Calculated properties

Crystal  Space group  System  Theory  Result  experiment
Cs2CaMn2Te4 (cesium calcium manganese telluride)  C2/m  +2.4% biaxial strain in the (010) plane  DFT (r2SCAN)  unit-cell parameter a 17.64 angstrom; b lattice parameter 4.508 angstrom; lattice constant c 9.229 angstrom; density 4.423 g/cc; mean nearest-neighbour distance 3.036 angstrom; minimum first-shell coordination distance d_min of Te 2.698 angstrom  -
Ti3AlC2  P63/mmc  -  DFT (r2SCAN)  unit-cell parameter a 3.069 angstrom; lattice constant c 18.63 angstrom; density 4.252 g/cc; mean nearest-neighbour distance 2.230 angstrom; minimum first-shell coordination distance d_min of Al 2.895 angstrom; distance from aluminum to the furthest atom in its first coordination sphere 3.069 angstrom  a = 3.07, c = 18.57 Å (MAX phase), density 4.2 g/cm³ (312 MAX phase)
h-ZrRuP  P-62m  -  DFT (r2SCAN)  unit-cell parameter a 6.448 angstrom; lattice constant c 3.806 angstrom; density 8.116 g/cc; mean nearest-neighbour distance 2.545 angstrom  a = 6.459, c = 3.778 Å (Fe2P type, 298 K)
manganese sesquioxide  R-3c  -  DFT-PBEsol  unit-cell parameter a 4.783 angstrom; lattice constant c 13.60 angstrom; density 5.840 g/cc; mean nearest-neighbour distance 1.903 angstrom  a = 5.04, c = 14.12 Å (corundum); Mn2O3 (phase not stated): density 4.8 g/cm³
Rh-Ir-Al compound Rh3IrAl4  P4/mmm  +1% biaxial strain in the (110) plane  DFT (r2SCAN)  unit-cell parameter a 2.984 angstrom; lattice constant c 12.06 angstrom; density 9.418 g/cc; mean nearest-neighbour distance 2.575 angstrom; minimum first-shell coordination distance d_min of Al 2.571 angstrom; distance from aluminum to the furthest atom in its first coordination sphere 2.620 angstrom  -
layered perovskite distrontium ruthenate  I4/mmm  at 10 GPa  DFT (r2SCAN)  unit-cell parameter a 3.787 angstrom; lattice constant c 12.54 angstrom; density 6.284 g/cc; mean nearest-neighbour distance 2.074 angstrom; minimum first-shell coordination distance d_min of O 1.894 angstrom; distance from oxygen to the furthest atom in its first coordination sphere 2.054 angstrom  Sr2RuO4 (K2NiF4 type, I4/mmm) at ambient pressure: a = 3.87, c = 12.74 Å, density 5.911 g/cm³
Ag2SnSe3  Cmc21  -  DFT-PBEsol  unit-cell parameter a 12.65 angstrom; b lattice parameter 7.336 angstrom; lattice constant c 6.973 angstrom; density 5.863 g/cc; mean nearest-neighbour distance 2.563 angstrom  Ag2SnSe3 (cubic): density 7.02 g/cm³ (synthesized at 6.5 GPa and 1000 C)
ordered Ba0.25Sr0.75O2  Pmm2  -  DFT (r2SCAN)  unit-cell parameter a 5.004 angstrom; b lattice parameter 5.360 angstrom; lattice constant c 8.257 angstrom; density 3.961 g/cc; mean nearest-neighbour distance 1.845 angstrom; minimum first-shell coordination distance d_min of O 1.498 angstrom  -
Zr2TaS6  C2/m  -  r2SCAN+rVV10  unit-cell parameter a 13.32 angstrom; b lattice parameter 3.552 angstrom; lattice constant c 8.529 angstrom; density 4.755 g/cc; mean nearest-neighbour distance 2.503 angstrom; cell angle beta (conventional cell) 105.9 deg  -
Mg-Lu-Rh-Cu compound MgLu3Rh3Cu2  Amm2  -  DFT (r2SCAN)  unit-cell parameter a 3.923 angstrom; b lattice parameter 11.83 angstrom; lattice constant c 6.943 angstrom; density 10.15 g/cc; mean nearest-neighbour distance 2.658 angstrom; minimum first-shell coordination distance d_min of Rh 2.563 angstrom  -
Mg-Pd-In compound Mg4Pd3In  P4/mmm  -1.2% uniaxial strain along [001]  DFT (r2SCAN)  unit-cell parameter a 4.501 angstrom; lattice constant c 6.717 angstrom; density 6.483 g/cc; mean nearest-neighbour distance 2.768 angstrom; minimum first-shell coordination distance d_min of Mg 2.726 angstrom; distance from magnesium to the furthest atom in its first coordination sphere 3.183 angstrom  -
Mg-Hf-Pt-Zn compound MgHfPtZn  P4_2/mmc  +2.4% biaxial strain in the (001) plane  DFT (r2SCAN)  unit-cell parameter a 4.663 angstrom; lattice constant c 6.322 angstrom; density 11.19 g/cc; mean nearest-neighbour distance 2.817 angstrom; minimum first-shell coordination distance d_min of Zn 2.817 angstrom; distance from zinc to the furthest atom in its first coordination sphere 2.817 angstrom  -
CuAgGa2Se4 (copper silver gallium selenide)  C2  -  DFT (r2SCAN)  unit-cell parameter a 8.180 angstrom; b lattice parameter 11.15 angstrom; lattice constant c 5.785 angstrom; density 5.578 g/cc; mean nearest-neighbour distance 2.451 angstrom  -
BaAg2GeSSe3  Cm  -2.25% uniaxial strain along [100]  hybrid DFT (HSE06)  unit-cell parameter a 8.240 angstrom; b lattice parameter 10.10 angstrom; lattice constant c 6.458 angstrom; density 5.536 g/cc; mean nearest-neighbour distance 2.512 angstrom; minimum first-shell coordination distance d_min of Ge 2.213 angstrom  -
Ni2Ag2In5Bi  P3m1  +3% biaxial strain in the (0001) plane  DFT (r2SCAN)  unit-cell parameter a 4.672 angstrom; lattice constant c 11.43 angstrom; density 8.579 g/cc; mean nearest-neighbour distance 2.740 angstrom; minimum first-shell coordination distance d_min of In 2.650 angstrom; distance from indium to the furthest atom in its first coordination sphere 3.523 angstrom  -
In3TiSn2O6 (indium titanium tin oxide)  C2/m  C2/m order with 67% unlike pairs  DFT (r2SCAN)  unit-cell parameter a 5.740 angstrom; b lattice parameter 9.641 angstrom; lattice constant c 6.854 angstrom; density 6.611 g/cc; mean nearest-neighbour distance 2.110 angstrom  -
Al2SiO  I-42d  -  DFT (r2SCAN)  unit-cell parameter a 4.874 angstrom; lattice constant c 10.39 angstrom; density 2.638 g/cc; mean nearest-neighbour distance 2.070 angstrom  -
GeSn2Zn3O6  P4mm  at 1 GPa  r2SCAN+rVV10  unit-cell parameter a 3.800 angstrom; lattice constant c 11.80 angstrom; density 5.869 g/cc; mean nearest-neighbour distance 2.036 angstrom; minimum first-shell coordination distance d_min of Ge 2.106 angstrom; distance from germanium to the furthest atom in its first coordination sphere 2.106 angstrom  -
Au5Cu3  I4mm  at 4 GPa  DFT (r2SCAN)  unit-cell parameter a 3.982 angstrom; lattice constant c 15.13 angstrom; density 16.27 g/cc; mean nearest-neighbour distance 2.653 angstrom; minimum first-shell coordination distance d_min of Cu 2.573 angstrom; distance from copper to the furthest atom in its first coordination sphere 2.816 angstrom  -
La3CuZrS7  P63  -  hybrid DFT (HSE06)  unit-cell parameter a 9.979 angstrom; lattice constant c 6.671 angstrom; density 4.594 g/cc; mean nearest-neighbour distance 2.465 angstrom; minimum first-shell coordination distance d_min of Zr 2.396 angstrom; distance from zirconium to the furthest atom in its first coordination sphere 2.458 angstrom  -
Ti-Fe-Ga compound Ti3Fe4Ga  P4/mmm  +4.5% biaxial strain in the (001) plane  DFT (r2SCAN)  unit-cell parameter a 3.062 angstrom; lattice constant c 11.29 angstrom; density 6.849 g/cc; mean nearest-neighbour distance 2.573 angstrom; minimum first-shell coordination distance d_min of Ga 2.556 angstrom; distance from gallium to the furthest atom in its first coordination sphere 3.062 angstrom  -
Ni2CuSn4  R-3m  -1% biaxial strain in the (0001) plane  DFT (r2SCAN)  unit-cell parameter a 4.138 angstrom; lattice constant c 26.14 angstrom; density 8.430 g/cc; mean nearest-neighbour distance 2.575 angstrom; minimum first-shell coordination distance d_min of Cu 2.514 angstrom; distance from copper to the furthest atom in its first coordination sphere 2.723 angstrom  -
ordered In0.75Ga0.25As  Amm2  -  DFT-PBEsol  unit-cell parameter a 4.235 angstrom; b lattice parameter 10.46 angstrom; lattice constant c 10.22 angstrom; density 5.240 g/cc; mean nearest-neighbour distance 2.551 angstrom; minimum first-shell coordination distance d_min of As 2.502 angstrom  -
platinum  R-3m  -  DFT (r2SCAN)  unit-cell parameter a 2.748 angstrom; lattice constant c 21.15 angstrom; density 21.08 g/cc; mean nearest-neighbour distance 2.748 angstrom; minimum first-shell coordination distance d_min of Pt 2.748 angstrom; distance from platinum to the furthest atom in its first coordination sphere 2.850 angstrom  Pt (native platinum, Fm-3m): density 21.45 g/cm³
4H-SnS2  P63mc  -2% uniaxial strain along [11-20]  HSE06+D3  unit-cell parameter a 3.644 angstrom; lattice constant c 12.24 angstrom; density 4.371 g/cc; mean nearest-neighbour distance 2.540 angstrom; minimum first-shell coordination distance d_min of Sn 2.540 angstrom; distance from tin to the furthest atom in its first coordination sphere 2.570 angstrom  unstrained SnS2 (berndtite, P-3m1): density 4.5 g/cm³ (synthetic); unstrained SnS2 (berndtite-4H, P63mc): a = 3.65, c = 11.8 Å
NiAs-type IrSn  P63/mmc  -1.5% biaxial strain in the (11-20) plane  DFT (r2SCAN)  unit-cell parameter a 3.967 angstrom; lattice constant c 5.558 angstrom; density 13.41 g/cc; mean nearest-neighbour distance 2.690 angstrom; minimum first-shell coordination distance d_min of Ir 2.690 angstrom; distance from iridium to the furthest atom in its first coordination sphere 2.779 angstrom  unstrained IrSn (NiAs type, P63/mmc): a = 3.988, c = 5.567 Å
Nb-Mo compound NbMo8  I4/mmm  +0.5% biaxial strain in the (001) plane  DFT (r2SCAN)  unit-cell parameter a 9.545 angstrom; lattice constant c 3.156 angstrom; density 9.938 g/cc; mean nearest-neighbour distance 2.722 angstrom; minimum first-shell coordination distance d_min of Mo 2.696 angstrom; distance from molybdenum to the furthest atom in its first coordination sphere 2.774 angstrom  -
Mg3HgZn4Te8 (magnesium mercury zinc telluride)  P3m1  -  hybrid DFT (HSE06)  unit-cell parameter a 4.454 angstrom; lattice constant c 29.36 angstrom; density 5.121 g/cc; mean nearest-neighbour distance 2.706 angstrom  -
CoZr4N5 (cobalt zirconium nitride)  I4/m  no spin  DFT (r2SCAN)  unit-cell parameter a 7.131 angstrom; lattice constant c 4.530 angstrom; density 7.120 g/cc; mean nearest-neighbour distance 2.208 angstrom  -
Ta5Ag3  C2/m  -0.8% biaxial strain in the (010) plane  DFT (r2SCAN)  unit-cell parameter a 10.08 angstrom; b lattice parameter 4.738 angstrom; lattice constant c 6.399 angstrom; density 14.48 g/cc; mean nearest-neighbour distance 2.678 angstrom; minimum first-shell coordination distance d_min of Ta 2.620 angstrom  -
InGa5P2As4  Pm  -1.2% biaxial strain in the (001) plane  hybrid DFT (HSE06)  unit-cell parameter a 6.878 angstrom; b lattice parameter 3.964 angstrom; lattice constant c 9.904 angstrom; density 5.074 g/cc; mean nearest-neighbour distance 2.413 angstrom; minimum first-shell coordination distance d_min of P 2.373 angstrom  -
C13H6Cl2N3O2  P2_1/c  -1.5% biaxial strain in the (001) plane  HSE06+D3  unit-cell parameter a 6.969 angstrom; b lattice parameter 15.60 angstrom; lattice constant c 12.64 angstrom; density 1.643 g/cc; mean nearest-neighbour distance 1.206 angstrom; minimum first-shell coordination distance d_min of N 1.041 angstrom  C13H6Cl2N3O2 (P21/c): a = 7.134 Å (single crystal, 293 K, single-crystal X-ray diffraction, on the paper's own axes)